Within DFT (PBEsol), RbTlK2Cd2O4 (P4mm, #99) (superlattice period 1 + 1) is found to have a volume of 22 Å³/atom.

Within MACE-MPA-0 (machine-learned potential), AgAuAl2 (P-1) (2 + 2 superlattice) is found to have a bulk modulus of 91 GPa.

A free-standing 2D crystal of SnAt2 was studied in r2SCAN+rVV10, where its electron affinity equals 3.7 eV.

Within WC, IrGe (P63/mmc, #194) is found to have a computed band gap of 0.0 eV. In the lab, IrGe (Pnma) shows a band gap of 0 eV (a metal, no gap).

Within HSEsol, Li2LaYCu4P4 (P-3m1) (1 + 1 superlattice) is found to have a density of states within about 0.4 eV of the Fermi level of 0.048 states/eV per atom.

ordered Ba0.25Sr0.75InP (I4mm, #107) was studied in DFT (PBEsol), where its volume equals 29 Å³/atom.

In3Ga3As2Sb4 (C222, #21) (superlattice period 1 + 1) was studied in r2SCAN+SOC, where its density of states within about 0.4 eV of the Fermi level equals 0.374 states/eV per atom.

Y4AlGaSn4 (Pmmn) (2 + 2 superlattice) was studied in HISS, where its density of states within about 0.4 eV of the Fermi level equals 0.369 states/eV per atom.

2H-InAs was studied in GFN1-xTB (tight binding), where its volume equals 28 Å³/atom. As measured, InAs (F-43m) has a volume of 27.79 Å³/atom (diffraction).

anatase (TiO2) was studied in RS-DDH, where its computed band gap equals 3.6 eV. When it is measured, the band gap is 3.2 eV (anatase).

LaCo (P63/mmc, #194) was studied in r2SCAN meta-GGA (remark: doubtful), where its magnetic moment equals 0.3 μB/atom.

Within DFT (PBEsol), BaSrO2 (P-6m2) (3 + 3 superlattice) is found to have a volume of 18 Å³/atom.